DFT results

| Formula | Space group | System | Functional | Remark | Result | lab value |
|---|---|---|---|---|---|---|
| WMo2S6 | - | neutral S vacancy in a sheet, 36-atom cell | rev-vdW-DF2 | - | computed largest energy gap near the Fermi level 1.179 eV; computed E_LUMO − E_HOMO 1.179 eV | - |
| α-silicon nitride | - | - | GGA-PBEsol | - | computed largest energy gap near the Fermi level 4.538 eV; computed E_LUMO − E_HOMO 4.538 eV | optical gap 5.6 eV (powder, diffuse reflectance edge) |
| SnZnCdO4 | Pmma | neutral O monovacancy (V_{O}) (3-fold site), 28-atom host supercell | revPBE+D3(BJ) | - | computed largest energy gap near the Fermi level 0.645 eV; computed E_LUMO − E_HOMO 0.645 eV | - |
| calcite-type cobalt carbonate | - | - | LDA+U | not the ground state | computed largest energy gap near the Fermi level 1.629 eV; computed E_LUMO − E_HOMO 1.629 eV | - |
| rutile SnO2 | P42/mnm | - | PBE0@PBE | - | computed largest energy gap near the Fermi level 3.099 eV; computed E_LUMO − E_HOMO 3.099 eV | band gap 3.7 eV (rutile) |
| YNbO4 | P21 | neutral O vacancy (next to 2 Nb, 4 O and 2 Y), 24-atom cell | HSE06@PBE | - | computed largest energy gap near the Fermi level 3.504 eV; computed E_LUMO − E_HOMO 1.059 eV | undoped YNbO4 (C2/c): band gap 4.1 eV |
| Sc2InGaO6 | Cm | Cl substituting for O (next to 1 Ga), 1 in 18 | GGA-PBEsol | - | computed largest energy gap near the Fermi level 2.364 eV; computed E_LUMO − E_HOMO 0.000 eV | - |
| Zn2MgO3 | P3m1 | Au substitutional on Mg (Au_{Mg}) (site 1 of 2), on 1 of 6 sublattice sites | B3LYP | - | computed largest energy gap near the Fermi level 1.636 eV; computed E_LUMO − E_HOMO 0.000 eV; total spin moment ms of the cell 1 Bohr magnetons; largest on-site spin moment 0.353 Bohr magnetons | Zn2MgO3 (alloy, P63mc): band gap 3.99 eV (film, optical transmission) |
| SrBa5O6 | C2/m | - | HSE | - | computed largest energy gap near the Fermi level 3.453 eV; computed E_LUMO − E_HOMO 3.453 eV | - |
| LuScSi2O7 | C2 | Ca substituting for Sc, 1 in 4 | GGA-PBEsol | doubtful: the cells may be in different spin or electronic states, so their differences needn't come from the stated change | computed largest energy gap near the Fermi level 4.526 eV | - |
| TaNb2N3 | Cm | - | GGA-PBE | doubtful | computed largest energy gap near the Fermi level 0.575 eV; computed E_LUMO − E_HOMO 0.575 eV | - |
| Be4AgLi3P4 | I4mm | neutral P monovacancy (V_{P}) (site 1 of 3), 24-atom host supercell | PBE0 | - | computed largest energy gap near the Fermi level 0.572 eV; computed E_LUMO − E_HOMO 0.000 eV; total spin moment ms of the cell 1 Bohr magnetons; largest on-site spin moment 0.110 Bohr magnetons | - |
| spinel MgRh2O4 | Fd-3m | neutral Mg vacancy, 28-atom cell | vdW-DF-C09 | - | computed largest energy gap near the Fermi level 0.720 eV; computed E_LUMO − E_HOMO 0.000 eV | - |
| ordered Sc0.5Ga0.5N | R-3m | C substitutional on N (C_{N}), on 1 of 14 sublattice sites | LDA | - | computed largest energy gap near the Fermi level 1.069 eV; computed E_LUMO − E_HOMO 0.000 eV | - |
| MgCd2ZnS4 | P3m1 | - | GGA-PBEsol | - | computed largest energy gap near the Fermi level 1.579 eV; computed E_LUMO − E_HOMO 1.579 eV | - |
| TiMg2GeO6 | R3 | Li substitutional on Mg (Li_{Mg}) (site 1 of 2), on 1 of 8 sublattice sites | GGA-PBE | - | computed largest energy gap near the Fermi level 3.172 eV; computed E_LUMO − E_HOMO 0.000 eV | - |
| antimony sulfoiodide | Pnma | Bi substitutional on Sb (Bi_{Sb}), on 1 of 8 sublattice sites | PBE+D3 | - | computed largest energy gap near the Fermi level 1.516 eV; computed E_LUMO − E_HOMO 1.516 eV | undoped SbSI (paraelectric, Pnma): optical gap 1.95 eV (300 K, optical absorption edge) |
| AlGaO3 | R32 | - | PBE+D3 | - | computed largest energy gap near the Fermi level 4.028 eV; computed E_LUMO − E_HOMO 4.028 eV | AlGaO3 (alloy, R-3c): band gap 6.45 eV (film, XPS energy-loss onset) |
| GeC3O8 | C2 | - | r²SCANh | - | computed largest energy gap near the Fermi level 6.014 eV; computed E_LUMO − E_HOMO 6.014 eV | - |
| Al3GaZn2O8 | R-3m | - | PW91 | - | computed largest energy gap near the Fermi level 3.427 eV; computed E_LUMO − E_HOMO 3.427 eV | - |
| LiCNS | P63mc | - | HSE | - | computed largest energy gap near the Fermi level 5.457 eV; computed E_LUMO − E_HOMO 5.457 eV | - |
| BNbO4 | I41/amd | neutral O vacancy, 36-atom cell | GGA-PBE | - | computed largest energy gap near the Fermi level 1.717 eV; computed E_LUMO − E_HOMO 0.403 eV | - |
| zinc-blende aluminum nitride | - | neutral N monovacancy (V_{N}), 32-atom host supercell | r²SCAN | - | computed largest energy gap near the Fermi level 3.019 eV; computed E_LUMO − E_HOMO 0.000 eV | undoped AlN (zinc blende, F-43m): band gap 5.34 eV (indirect) |
| ordered Si2.5Ge0.5C2 | I-4 | neutral antisite Ge on the Si sublattice (Ge_{Si}) (4-fold site), 40-atom host supercell | HSE06@PBE | - | computed largest energy gap near the Fermi level 1.660 eV; computed E_LUMO − E_HOMO 1.660 eV | - |